Simulation summary

Compound, Case, Functional, V/N [Å^3/atom], experimental value
B1 barium sulphide, (111) plane strained biaxially by +0.8%, DFT (PBEsol), 32.2, unstrained BaS (Fm-3m): volume 32.58 Å³/atom (diffraction)